{"formula": "Sb2O3", "sg": "P21/c", "case": "(010) biaxial strain, ε = -2.4%", "xc": "HSE06+D3(BJ)", "mean atomic volume [Å^3/atom]": 16, "measured": "unstrained Sb2O3 (Fd-3m): volume = 17.17 Å³/atom (diffraction)"}
{"formula": "BaPtSi3", "sg": "I4mm", "xc": "PBEsol", "mean atomic volume [Å^3/atom]": 19}
{"formula": "NaAcPH", "sg": "P4/nmm", "xc": "r2SCAN", "formation energy from the elements [eV/atom]": -1.0}
{"formula": "wurtzite CdSe", "sg": "P63mc", "case": "P = 2 GPa", "xc": "HSE06", "computed electronic band gap [eV]": 1.7, "measured": "CdSe (hexagonal, P63mc) at ambient pressure: band gap = 1.7 eV"}
{"formula": "B2NP", "sg": "P-4m2", "xc": "PBEsol", "mean atomic volume [Å^3/atom]": 9}
{"formula": "YScO2", "sg": "R-3m", "case": "P = 12 GPa", "xc": "HSE06", "computed electronic band gap [eV]": 0.0}
{"formula": "Mo3N", "sg": "R-3c", "xc": "r2SCAN", "intrinsic resistivity at 300 K [μΩ cm]": 42}
{"formula": "InGaTe2", "sg": "I4/mcm", "case": "-1% axial strain in the [100] direction", "xc": "MACE-MPA-0 (machine-learned potential)", "remark": "without LO-TO splitting", "maximum zone-center phonon frequency (no LO-TO splitting) [cm-1]": 209}
{"formula": "YTi2N3", "sg": "P-3m1", "xc": "r²SCAN+SOC", "formation energy from the elements [eV/atom]": -1.9}
{"formula": "NaRbS", "sg": "P42/mmc", "xc": "PBEsol", "lowest zone-centre optic mode frequency (negative when imaginary) [cm-1]": -47.01}
{"formula": "Zn4STe3", "sg": "Amm2", "xc": "LDA", "computed electronic band gap [eV]": 0.4}
{"formula": "BiAlO2S", "sg": "P4mm", "xc": "MACE-MPA-0 (machine-learned potential)", "mean atomic volume [Å^3/atom]": 15}
{"formula": "Al4Se4BrClI2", "sg": "P1", "xc": "PBEsol+D3(BJ)", "computed smallest direct gap [eV]": 1.822}
{"formula": "HfCuCd", "sg": "P4/nmm", "xc": "r²SCAN+SOC", "mean atomic volume [Å^3/atom]": 19}
{"formula": "In3AsS3", "sg": "Cm", "xc": "r²SCAN+D4", "remark": "doubtful", "mh* (harmonic average over directions) [m_0]": 0.704}
{"formula": "15R-ZnS", "sg": "R3m", "case": "+1.5% biaxial strain in the (0001) plane", "xc": "PBEsol", "elastic strain energy [meV/atom]": 4.158, "⟨σ∥⟩ (tension positive) [GPa]": 2.267}
{"formula": "Mg2Zn3S4Te", "sg": "R3m", "case": "+1.5% biaxial strain in the (0001) plane, other dimensions held", "xc": "HSE06", "lowest zone-centre optic mode frequency (negative when imaginary) [cm-1]": 33.29}
{"formula": "chalcopyrite AgAlSe2", "xc": "HSE06", "remark": "doubtful: it includes the strain energy of another functional's geometry", "E − E(P-4m2) [meV/atom]": -36.31}
{"formula": "CdMn2SnO6", "sg": "R3", "xc": "PBEsol", "mean atomic volume [Å^3/atom]": 11}
{"formula": "LiPF6", "sg": "Fm-3m", "xc": "HSE06", "mean atomic volume [Å^3/atom]": 12}
{"formula": "TiCoRuCu", "sg": "F-43m", "xc": "r2SCAN", "magnetization M [μB per atom]": 0.4}
{"formula": "TaNb2", "sg": "Cmmm", "xc": "PET-MAD-S 1.6 (machine-learned potential)", "mean atomic volume [Å^3/atom]": 18}
{"formula": "MgHgSe2", "sg": "P21/m", "xc": "HSE06", "computed electronic band gap [eV]": 1.3}
{"formula": "CaYIr2Rh2", "sg": "Imm2", "xc": "WC", "electronic DOS in a window of about ±0.4 eV centered on the Fermi energy [states/eV per atom]": 0.796}
{"formula": "SnPb3Ge8", "sg": "Cm", "xc": "HSE06", "computed electronic band gap [eV]": 0.0}
{"formula": "δ′-NbN", "sg": "P63/mmc", "case": "+1.6% uniaxial strain along [0001]", "xc": "HSE06", "mean atomic volume [Å^3/atom]": 11, "measured": "unstrained NbN (P63/mmc): volume = 10.55 Å³/atom (diffraction)"}
{"formula": "La6MoO12", "sg": "R-3", "case": "+1.5% (10-10) biaxial strain, out-of-plane dimension fixed", "xc": "optB88-vdW", "computed smallest direct gap [eV]": 2.519}
{"formula": "Rb2N3I", "sg": "P4/mbm", "xc": "revM06", "computed electronic band gap [eV]": 6.5}
{"formula": "InAl2N3", "sg": "I-4m2", "case": "-3% uniaxial strain along [110]", "xc": "r2SCAN", "mean atomic volume [Å^3/atom]": 12}
{"formula": "ScAlPAs", "sg": "R3m", "xc": "r2SCAN", "mean atomic volume [Å^3/atom]": 24}
{"formula": "TaWS4", "sg": "P-6m2", "xc": "BEEF-vdW", "formation energy from the elements [eV/atom]": -0.9}
{"formula": "Hf3C2N", "sg": "P-3m1", "case": "+3.6% [0001]/[1-100] shear strain", "xc": "SevenNet-0 (machine-learned potential)", "elastic strain energy [meV/atom]": 7.402, "shearing stress (τ) [GPa]": 5.415}